With HSE06, we obtain for Ti2Si2O7 (space group #12) (remark: doubtful: the run may have ended in a false, metastable or unconverged electronic or spin state) a largest atomic spin magnetic moment of 0.869 μ_B.
With M06-SX, we obtain for CrAsSe (space group #29) (up-down-up-down spin configuration) a largest atomic spin magnetic moment of 3.335 μ_B and an E − E(FM start) of 73.04 meV per Cr atom.
With r²SCAN, we obtain for hexagonal gadolinium oxysulfide (space group #164) (+2.25% (11-20) biaxial strain) a largest atomic spin magnetic moment of 6.754 μ_B. Measurements on unstrained Gd2O2S (P-3m1) find an ordered moment of 6.78 μB (powder, for Gd, 1.8 K, magnetisation plateau above 12 T).
Calculations on TiMn2Pt (space group #123) (moments aligned ↑↑↓↓) with LDA yield a largest atomic spin magnetic moment of 1.701 μ_B and an energy relative to the ferromagnetically initialized state of 1.347 meV per Mn atom.
Calculations on LiOsBi2O6 (space group #146) with PBEsol (remark: doubtful: the smearing may have much effect on the result) yield a largest atomic spin magnetic moment of 1.843 μ_B.
Calculations on Cs2RbFeF6 (space group #87) (opposite spins on successive (101) layers) with PBEsol yield a largest atomic spin magnetic moment of 3.910 μ_B and a ΔE relative to the FM-initialized calculation of -0.85 meV per Fe atom.
With B1WC, we obtain for manganese(II) oxide (space group #8) a largest atomic spin magnetic moment of 4.376 μ_B. As measured, MnO (Fm-3m) has an ordered moment of 4.892 μB (for Mn, bulk).
With TASK, we obtain for TiMoNbO6 (space group #163) (remark: not the ground state) a largest atomic spin magnetic moment of 2.524 μ_B.
With PBEsol, we obtain for MgMn2Hg2Te5 (space group #8) (magnetic ordering: ferromagnetic) a largest atomic spin magnetic moment of 4.211 μ_B.
With vdW-DF2, we obtain for Ba2MnS3 (space group Pnma) (on the lattice of Ba2ZnS3) a largest atomic spin magnetic moment of 4.077 μ_B. In the lab, unstrained Ba2MnS3 (orthorhombic Pnma) shows an ordered moment of 3.38 μB (single crystal, for Mn, 4 K, single-crystal neutron diffraction).
Calculations on cuprous ferrite (space group #194) (ferromagnetic alignment) with WC yield a largest atomic spin magnetic moment of 1.021 μ_B. In the lab, CuFeO2 (delafosite, R-3m) shows an ordered moment of 4.4 μB (for Fe).
Calculations on CuFeBr2I2 (space group P1) with PBEsol+U yield a largest atomic spin magnetic moment of 3.973 μ_B.
Calculations on MnGe4S5 (space group #79) (opposite spins on successive (110) layers) with CAM-B3LYP yield a largest atomic spin magnetic moment of 4.504 μ_B.
Calculations on VGaF3 (space group Pm-3m) (-2% biaxial strain in the (001) plane) with HSE06 yield a largest atomic spin magnetic moment of 2.385 μ_B, an E(ε) − E(0) of 6.595 meV per atom and a half-trace of the in-plane stress tensor (compression negative) of -3.888 GPa.
Calculations on SrCo2O3 (space group #65) (shear strain of +2.25% between the [001] and [010] directions) with PBEsol (remark: doubtful) yield a largest atomic spin magnetic moment of 1.162 μ_B.
With HSE06, we obtain for Mn7CuN2 (space group P4/mmm) (remark: doubtful: the cells may be in different spin or electronic states, so their differences needn't come from the stated change) a largest atomic spin magnetic moment of 3.676 μ_B.